{"compound": "film of tetragonal Ti5Te4(100) on orthorhombic Ca2SiO4(010)", "method": "r²SCAN+rVV10 with HSE06 band edges", "remark": "this method failed a lab check: a barrier's change between two metals on one substrate", "electron barrier [eV]": 1.72, "hole barrier [eV]": 4.21}
{"compound": "orthorhombic GeSe(100)/cubic Si(100), fit 3", "method": "r²SCAN+rVV10 with HSE06 band edges", "valence offset (film less substrate) [eV]": -0.163, "conduction offset (film less substrate) [eV]": 0.0534}
{"compound": "cubic TaN(100) with a cubic LaSb(100) overlayer", "method": "r²SCAN+rVV10", "work of separation [J/m²]": 1.17, "shortest distance across [Å]": 2.69, "contact potential [eV]": 0.765}
{"compound": "P63mc AlN(10-10) on I41/a HfGeO4(001)", "method": "r²SCAN+rVV10 with HSE06 band edges", "valence offset (film less substrate) [eV]": 2.11, "conduction offset (film less substrate) [eV]": 1.51}
{"compound": "Zn2CaAs2", "space_group": "P-3m1, #164", "method": "DFT (r2SCAN)", "volume [Å³ per atom]": 20.8, "experiment": "volume 21.03 Å³/atom (diffraction)"}
{"compound": "ferroelectric orthorhombic ZrO2(100) with an A15 Nb3Te(100) overlayer, fit 2", "method": "r²SCAN+rVV10", "shortest distance across [Å]": 2.16, "interface dipole [eV]": -0.196}
{"compound": "1L-SiH/1L-GeH", "method": "HSE06 with r²SCAN's spin-orbit shift", "calculated lower sheet's gap [eV]": 1.95, "calculated upper sheet's gap [eV]": 2.91}
{"compound": "cubic Sc2O3(100)/cubic PbSe(100)", "method": "r²SCAN+rVV10 with HSE06 band edges", "valence offset (film less substrate) [eV]": -2.99, "conduction offset (film less substrate) [eV]": 2.39}
{"compound": "hexagonal Hf(0001) with a hexagonal TaS2(0001) overlayer, fit 2", "method": "r²SCAN+rVV10", "work of separation [J/m²]": 4.80, "shortest distance across [Å]": 2.58, "contact potential [eV]": 1.40}
{"compound": "trigonal Mg4Ta2O9(0001) with a zinc-blende ZnTe(111)A overlayer, fit 2", "method": "r²SCAN+rVV10", "work of separation [J/m²]": 0.705, "shortest distance across [Å]": 2.12, "interface dipole [eV]": 1.48}
{"compound": "rhombohedral InSe(0001)/tetragonal Nd2O2Te(101)", "method": "r²SCAN+rVV10 with HSE06 band edges", "remark": "4f levels left out", "valence offset (film less substrate) [eV]": -1.65, "conduction offset (film less substrate) [eV]": -2.70}
{"compound": "orthorhombic YCuS2(100) with a δ-NbN(100) overlayer", "method": "r²SCAN+rVV10", "remark": "this method failed a lab check: work of separation", "work of separation [J/m²]": 0.889}
{"compound": "rhombohedral KErTe2(0001) with a hexagonal CaIn2P2(10-10) overlayer", "method": "r²SCAN+rVV10", "work of separation [J/m²]": 0.309, "shortest distance across [Å]": 3.09, "interface dipole [eV]": 2.44}
{"compound": "hexagonal WC(10-10) with a bcc V(100) overlayer, fit 2", "method": "r²SCAN+rVV10", "work of separation [J/m²]": 6.15, "shortest distance across [Å]": 2.09, "contact potential [eV]": -1.29}
{"compound": "orthorhombic Au2O3(010) with a trigonal SiO2(10-10) overlayer", "method": "r²SCAN+rVV10", "work of separation [J/m²]": 2.09, "shortest distance across [Å]": 1.67, "interface dipole [eV]": 0.433}
{"compound": "interface of In0.1875Al0.8125As0.3125P0.6875 with In0.1875Al0.0625Ga0.75P (substrate: GaAs(110))", "method": "HSE06 + SOC", "electron barrier from the first layer into the second [eV]": 0.196, "hole barrier from the first layer into the second [eV]": -0.280, "calculated first layer's gap [eV]": 2.06, "calculated second layer's gap [eV]": 1.97}
{"compound": "orthorhombic TaVO5(100) with a monoclinic MoO2(10-1) overlayer", "method": "r²SCAN+rVV10", "remark": "this method failed a lab check: work of separation", "work of separation [J/m²]": 1.06}
{"compound": "GaBa3O5", "space_group": "I4/mcm, #140", "method": "DFT (r2SCAN)", "net magnetic moment [μB per atom]": 0.11}
{"compound": "Mg/GaP(110) Schottky contact", "method": "DFT (r2SCAN)", "interface energy [J/m²]": 0.0525}
{"compound": "orthorhombic CaSc2O4(001) with a rhombohedral CaCN2(01-12) overlayer", "method": "r²SCAN+rVV10", "work of separation [J/m²]": 1.06, "shortest distance across [Å]": 2.25, "interface dipole [eV]": -0.879}
{"compound": "rhombohedral Ba3Nb2O8(01-12) with a scheelite CaWO4(101) overlayer", "method": "r²SCAN+rVV10", "work of separation [J/m²]": 1.03, "shortest distance across [Å]": 2.20, "interface dipole [eV]": 0.112}
{"compound": "La8Co", "space_group": "Fm-3m", "method": "DFT (r2SCAN)", "net magnetic moment [μB per atom]": 0.30}
{"compound": "orthorhombic BaPdS2(110)/trigonal HfS2(0001)", "method": "r²SCAN+rVV10 with HSE06 band edges", "valence offset (film less substrate) [eV]": 0.901, "conduction offset (film less substrate) [eV]": 0.258}
{"compound": "cubic CdSe(110) with an orthorhombic SrH2(011) overlayer", "method": "r²SCAN+rVV10", "work of separation [J/m²]": 1.15, "shortest distance across [Å]": 1.89, "interface dipole [eV]": -1.56}
{"compound": "1L-ZnPS3/1L-GaSe", "method": "HSE06 with r²SCAN's spin-orbit shift", "calculated lower sheet's gap [eV]": 2.98, "calculated upper sheet's gap [eV]": 3.43}
{"compound": "interface of SiGe (65.625% Ge) with Ge (substrate: Si0.25Ge0.75(110))", "method": "HSE06 + SOC", "electron barrier from the first layer into the second [eV]": 0.0140, "hole barrier from the first layer into the second [eV]": -0.323, "calculated first layer's gap [eV]": 0.955, "calculated second layer's gap [eV]": 0.646}
{"compound": "film of hexagonal TaS2(0001) on cubic ScF3(110), fit 3", "method": "r²SCAN+rVV10 with HSE06 band edges", "remark": "this method failed a lab check: a barrier's change between two metals on one substrate", "electron barrier [eV]": 3.30, "hole barrier [eV]": 5.49}
{"compound": "TiO2(112) (I4_1/amd) with a cubic CaO(100) overlayer", "method": "r²SCAN+rVV10", "work of separation [J/m²]": 0.387, "shortest distance across [Å]": 2.54, "interface dipole [eV]": -0.891}
{"compound": "Pmmn Cu3Sn(100) on R-3c ScBO3(10-11)", "method": "r²SCAN+rVV10 with HSE06 band edges", "remark": "this method failed a lab check: a barrier's change between two metals on one substrate", "electron barrier [eV]": 2.61, "hole barrier [eV]": 3.71}
{"compound": "fergusonite NdNbO4(110)/hexagonal ZnO(10-10)", "method": "r²SCAN+rVV10 with HSE06 band edges", "remark": "4f levels left out", "valence offset (film less substrate) [eV]": -0.745, "conduction offset (film less substrate) [eV]": 1.92}
{"compound": "P21/c Ca3WO6(001) on Fd-3m C(100)", "method": "r²SCAN+rVV10", "shortest distance across [Å]": 1.25}
{"compound": "P-421m BaS3(101) on I4/mcm AgAuF4(112)", "method": "r²SCAN+rVV10", "work of separation [J/m²]": 1.02, "shortest distance across [Å]": 2.43, "interface dipole [eV]": -2.18}